Computed values

trigonal BaTaCoO$_6$ (P312); PBEsol+DMFT; largest lasting moment of a d shell in the paramagnet 1.898 μB; largest instantaneous moment of a d shell 2.276 μB
tetragonal FeCo$_4$Zn$_2$Sn (P4/mmm); MACE-MPA-0 (machine-learned potential); formation energy 0.00 eV per atom
In2CaGe (Fm-3m); HSE06 hybrid DFT (remark: doubtful: the cell is unstable against strain in DFT); elastic constant C11 27.56 GPa; elastic constant C12 46.22 GPa; elastic constant C44 9.08 GPa
monoclinic SbAs$_5$S$_3$Se$_6$ (Cm), uniaxial [100] strain of +1.5%; HSE06+D3(BJ); theoretical smallest direct gap 1.027 eV
orthorhombic La$_2$Cd$_2$Ge (Cmcm), uniaxial [100] strain of -1.5%; r2SCAN meta-GGA; longest distance from Cd to its first shell of neighbours 2.787 Å
cubic Zr$_4$Pt$_7$Ge$_6$ (Im$\bar{3}$m); DFT (PBEsol); density of states within about 0.4 eV of the Fermi level 0.727 states/eV per atom
K6Fe2O5 (Cm), +1.6% uniaxial strain along [001]; mTASK; net magnetic moment 0.00 μB per atom
cubic TiFe$_4$Ir (F$\bar{4}$3m), uniaxial [001] strain of -1.2%; rVV10; energy relative to the unstrained cell 1.125 meV/atom; uniaxial stress, positive in tension -2.420 GPa
cubic Ba$_4$As$_2$S (Fd$\bar{3}$m); DFT (PBEsol); formation energy -1.29 eV per atom
tetragonal Sc$_3$CoAg$_2$ (P4/mmm), ε$_{biax}$ = +0.75% in the (001) plane; MS0; density of states within about 0.2 eV of the Fermi level 0.599 states/eV per atom; spin polarisation near the Fermi level 12.63 %; largest spin moment on one atom 1.350 μB
La2Ni2O7 (Fd-3m); DFT (PBEsol) (remark: doubtful: the gap is so narrow that the bands may be crossed or inverted); theoretical smallest direct gap 0.334 eV
orthorhombic MoCuO$_4$ (Cmmm); r2SCAN meta-GGA; volume 11.1 Å³ per atom [measured: MoCuO4 (P-1): volume 11.13 Å³/atom (diffraction)]
trigonal Cr$_4$ZrSe$_8$ (P$\bar{3}$m1); DFT (PBEsol); net magnetic moment 0.83 μB per atom
Rb3IrH6 (Fm-3m), at 3 GPa; HSE06 hybrid DFT; theoretical band gap 4.80 eV
trigonal PbMoF$_6$ (P312), uniaxial [0001] strain of +3%; DFT (PBEsol); net magnetic moment 0.25 μB per atom
orthorhombic BaSr$_3$O$_3$ (Imm2); HSE06 hybrid DFT; density 3.841 g/cm³; mean distance to the nearest neighbour 2.440 Å; lattice constant a 8.148 Å; lattice constant b 8.229 Å; lattice constant c 11.56 Å
tetragonal PbCd$_4$Se$_5$ (I$\bar{4}$); DFT (PBEsol); lowest optical phonon at the zone centre (negative if imaginary) 37.73 cm⁻¹; mean electronic relative permittivity 7.605; long-wavelength refractive index (mean over directions) 2.758
X2-Sc$_2$SiO$_5$, ε$_{biax}$ = -0.75% in the (001) plane; GW (G0W0@r²SCAN); theoretical smallest direct gap 7.305 eV
Au2MoO4 (Fd-3m); AM05; hole mass (harmonic mean over directions) 2.300 m_e
hexagonal URuGa (P$\bar{6}$2m), uniaxial [0001] strain of +2.25%; PET-OMat-S (machine-learned potential); energy relative to the unstrained cell 3.540 meV/atom; uniaxial stress, positive in tension 2.768 GPa
monoclinic Na$_3$TaF$_8$ (C2/c), ε$_{biax}$ = -1% in the (100) plane; DFT (PBEsol); energy relative to the unstrained cell 0.899 meV/atom; mean in-plane stress, positive in tension -0.729 GPa
monoclinic Ta$_3$AgAu (Cm); r2SCAN meta-GGA; density 16.06 g/cm³; mean distance to the nearest neighbour 2.810 Å; lattice constant a 14.29 Å; lattice constant b 4.761 Å; lattice constant c 10.52 Å; β of the conventional cell 132.8 °
Na2CdGeS4 (I-42m); PET-MAD-S 1.6 (machine-learned potential); formation energy -0.93 eV per atom
orthorhombic YNiAl$_3$ (Pnma); rSCAN; density of states within about 0.4 eV of the Fermi level 0.420 states/eV per atom